baddeleyite-type hafnia | PET-OMat-S (machine-learned potential) | average volume per atom 11.7 A^3/atom [measured: volume = 11.53 Å³/atom (diffraction)]
rhombohedral CoPdGe4 (R-3m, no. 166) | r2SCAN | average volume per atom 16.3 A^3/atom
trigonal Fe5Sn (P-3m1, no. 164) | HSE06 | average volume per atom 13.8 A^3/atom
rhombohedral Ga5PAsSb3 (R3m, no. 160), under biaxial strain of -1.6% in the (10-10) plane | PBEsol | average volume per atom 25.1 A^3/atom
tetragonal TiRuIrSn (I-4m2, no. 119) | OFR2 | average volume per atom 15.4 A^3/atom
monoclinic LaBi2As (C2/m, no. 12) | PBEsol | average volume per atom 27.2 A^3/atom
fcc gold, uniaxial strain ε = -3% along [001] | r²SCAN+SOC (remark: doubtful: the k-mesh, or the interpolation on it, may be too coarse) | average volume per atom 17.3 A^3/atom [measured: unstrained Au (Fm-3m): volume = 16.96 Å³/atom (diffraction)]
alpha-hafnium, under biaxial strain of +1% in the (10-10) plane | PBEsol | average volume per atom 21.9 A^3/atom [measured: unstrained Hf (P63/mmc): volume = 22.35 Å³/atom (diffraction)]
YAu (Cmcm) | LDA | average volume per atom 22.4 A^3/atom [measured: YAu (Pm-3m): volume = 22.54 Å³/atom (diffraction)]
orthorhombic ScGeNO2 (Imma, no. 74) | HSE06 | average volume per atom 9.9 A^3/atom
cubic Nb3As (Pm-3n, no. 223) | HSEsol | average volume per atom 16.2 A^3/atom [measured: Nb3As (P42/n): volume = 17.22 Å³/atom (diffraction)]
trigonal KScS2 (P-3m1, no. 164) | PET-OMat-S+D3(BJ) (machine-learned potential) | average volume per atom 22.6 A^3/atom [measured: KScS2 (R-3m): volume = 22.76 Å³/atom (292 K, diffraction)]
orthorhombic KZrF5 (Immm, no. 71), under biaxial strain of -1% in the (001) plane | r²SCAN+SOC | average volume per atom 19.8 A^3/atom [measured: unstrained KZrF5 (P-1): volume = 13.64 Å³/atom (293 K, diffraction)]
orthorhombic Ni2Al (Cmc21, no. 36) | HSE06 | average volume per atom 11.7 A^3/atom
hexagonal RbY2TlS4 (P-6m2, no. 187) | PET-OMAD-S (machine-learned potential) | average volume per atom 25.7 A^3/atom
chalcopyrite silver indium telluride, under biaxial strain of -2.4% in the (100) plane | MACE-MPA-0 (machine-learned potential) | average volume per atom 34.6 A^3/atom [measured: unstrained AgInTe2 (I-42d): volume = 33.02 Å³/atom (diffraction)]
Ba2LaRuO6 (R-3) | PBE0 (remark: not the ground state) | average volume per atom 15.5 A^3/atom [measured: Ba2LaRuO6 (P-1): volume = 15.59 Å³/atom (diffraction)]
rhombohedral ZnIn4Sb4S (R3m, no. 160) | r2SCAN | average volume per atom 32.4 A^3/atom
YTiIr2 (P4/mmm) | r2SCAN | average volume per atom 17.3 A^3/atom
cubic zinc telluride | WC | average volume per atom 27.7 A^3/atom [measured: volume = 28.22 Å³/atom (diffraction)]
D019 WIr3 (P63/mmc) | HSE06 | average volume per atom 14.2 A^3/atom [measured: volume = 14.35 Å³/atom (diffraction)]
rhombohedral YSc2In2N5 (R-3m, no. 166), under biaxial strain of -1.5% in the (0001) plane | PET-OMAD-S+D3(BJ) (machine-learned potential) | average volume per atom 11.8 A^3/atom
tetragonal Sc4Zr2Bi2ON (I4/mmm, no. 139) | r2SCAN | average volume per atom 18.3 A^3/atom
rhombohedral CdHgO2 (R-3m, no. 166) | HSE06 | average volume per atom 16.6 A^3/atom [measured: CdHgO2 (C2/m): volume = 15.04 Å³/atom (diffraction)]
rhombohedral ZnAl4As4S (R3m, no. 160) | r²SCAN+rVV10 | average volume per atom 22.1 A^3/atom
A15 vanadium-gallium | AM05 | average volume per atom 13.3 A^3/atom
RbAgTl2BrCl3 (Pm) | r2SCAN | average volume per atom 32.9 A^3/atom
monoclinic BiGaSe2Te (P21/m, no. 11), at 3 gigapascals | HSE06+D3(BJ) | average volume per atom 24.5 A^3/atom
orthorhombic NiCoAl (Cmcm, no. 63) | PET-OMat-S (machine-learned potential) | average volume per atom 11.6 A^3/atom
triclinic Sn3Pb5O12 (P1, no. 1) | MACE-MPA-0 (machine-learned potential) | average volume per atom 15.6 A^3/atom
monoclinic KGaSe2 (C2/c, no. 15), under biaxial strain of +2.4% in the (001) plane | WC | average volume per atom 30.5 A^3/atom
triclinic TiW4 (P-1, no. 2) | PET-OMAD-S (machine-learned potential) | average volume per atom 15.6 A^3/atom